Formula  Symmetry  Case  observed  Theory  Remark  ω_max(Γ) [1/cm]
Fe₂CrHf  P4/mmm  -3.6% [001] uniaxial strain  -  PET-MAD-S 1.6 (machine-learned potential)  without LO-TO splitting  295
GaScLaN₃  I4mm  -  -  PET-OMAD-S (machine-learned potential)  without LO-TO splitting  609
Al₄GaSb₅  R3m  -  -  r2SCAN+D3(BJ)  without LO-TO splitting  336
SrFI  P6₃/mmc  -  -  DFT (PBE)  without LO-TO splitting  240
InSbS4  Cmmm  -  -  MACE-MPA-0 (machine-learned potential)  without LO-TO splitting  311
SnCdO₃  R32  -  -  PBE+D3  without LO-TO splitting  594
Ag₂SiO₃  Cmcm  -  -  SevenNet-l3i5 (machine-learned potential)  without LO-TO splitting  1052
B₂NP  Cmm2  at a pressure of 4.5 GPa  -  PBE+D3(BJ)  without LO-TO splitting  1258
Bi₃Sb₅  Cm  ordering with Cm symmetry, 58% of pairs unlike  -  SevenNet-l3i5 (machine-learned potential)  without LO-TO splitting  142
Ag2CoAl  P3m1  -  -  PET-OMat-S (machine-learned potential)  without LO-TO splitting  318
FeNiPBr  -  2D sheet  -  PET-OMat-S (machine-learned potential)  without LO-TO splitting  375
InBiTe  P3m1  -  -  PET-OMAD-S (machine-learned potential)  without LO-TO splitting  130
TiAsCl  P3m1  ε_biax = +3% in the (0001) plane, all other strains zero  -  optB88-vdW  without LO-TO splitting  301
IrCo3Si4  R3  -2% biaxial strain in the (0001) plane  -  GFN1-xTB (tight binding)  without LO-TO splitting  415
NaCl-type LaAs  -  (001) biaxial strain, ε = -2.4%  -  DFT (PBE)  without LO-TO splitting  147
Cd3SeTe2  P63mc  -  -  DFT (PBE)  without LO-TO splitting  180
Al₂TeSe  R3m  at the lattice parameters of Ga₂TeSe  -  PET-OMAD-S+D3(BJ) (machine-learned potential)  without LO-TO splitting  450
2H-WSe2  P63/mmc  +2% uniaxial strain along [11-20]  unstrained WSe2 (P63/mmc): highest zone-centre phonon 310 cm⁻¹ (resonant Raman scattering)  CHGNet 0.3.0+D3(BJ) (machine-learned potential)  without LO-TO splitting  284
SrAg4CdO4  C2  -  -  MACE-MPA-0 (machine-learned potential)  without LO-TO splitting  481
Cu₃PS₂Se₂  C2  [100]–[010] shear strain: +2.25%  -  DFT (PBEsol)  without LO-TO splitting  431
AlInAsSb  Pmm2  -  -  PET-OMat-S (machine-learned potential)  without LO-TO splitting  313
rock salt PbS  -  (001) biaxial strain, ε = +1.5%  unstrained PbS (Fm-3m): highest zone-centre phonon 65 cm⁻¹ (at 300 K)  DFT (PBE)  doubtful; without LO-TO splitting  54
Ni3Si  Pm-3m  -  -  DFT (PBE)  without LO-TO splitting  321
GaLiS₂  P3m1  -  -  DFT-LDA  without LO-TO splitting  496